Computed values

Formula	Symmetry	System	Theory	Remark	Highest Γ-point phonon frequency [cm⁻¹]	measured
NbScO$_{4}$	No. 65	uniaxially strained by +1.5% along [100]	DFT-PBE	without LO-TO splitting	754	-
AgScOSe	No. 109	-	MACE-MPA-0+D3(BJ) (machine-learned potential)	without LO-TO splitting	537	-
Sc2YAlO6	R3	-	SevenNet-l3i5 (machine-learned potential)	without LO-TO splitting	653	-
HfZrB2	P4/mmm	-	DFT-PBE	without LO-TO splitting	542	-
Zr$_{3}$HfS$_{8}$	No. 215	-	DFT-PBEsol	without LO-TO splitting	381	-
Zn$_{2}$SSe	No. 115	-1.5% biaxial strain parallel to (110)	DFT-PBE	without LO-TO splitting	275	-
ScTeCl	-	2D sheet, in-plane ε$_{xx}$ = ε$_{yy}$ = +1%	PET-MAD-S 1.6 (machine-learned potential)	without LO-TO splitting	295	-
SnSiC$_{2}$	No. 160	-	DFT-PBEsol	without LO-TO splitting	806	-
BaTiO3	Amm2	+1.5% uniaxial strain along [001], other dimensions held	DFT-PBEsol	without LO-TO splitting	536	unstrained BaTiO3 (Amm2): highest zone-centre phonon 532 cm⁻¹ (Raman scattering)
NaAgClBr	R3m	+3% biaxial strain in the (0001) plane, other dimensions held	DFT-PBE	without LO-TO splitting	141	-
half-Heusler CoTiAs	-	at a pressure of 10 GPa	DFT-PBEsol	without LO-TO splitting	322	-
WHf	No. 221	+2.4% biaxial strain parallel to (110), zero out-of-plane strain	PET-OMAD-S (machine-learned potential)	without LO-TO splitting	157	-
Cd2SSe	P-4m2	-	Stillinger-Weber (force field)	without LO-TO splitting	368	-
Ca$_{3}$O$_{2}$Se	No. 164	-	SevenNet-0 (machine-learned potential)	without LO-TO splitting	377	-
InScO$_{3}$	No. 161	-4.5% biaxial strain parallel to (0001)	DFT (LDA)	without LO-TO splitting	703	-
AlSc$_{3}$YN$_{5}$	No. 8	-	PET-OMAD-S (machine-learned potential)	without LO-TO splitting	658	-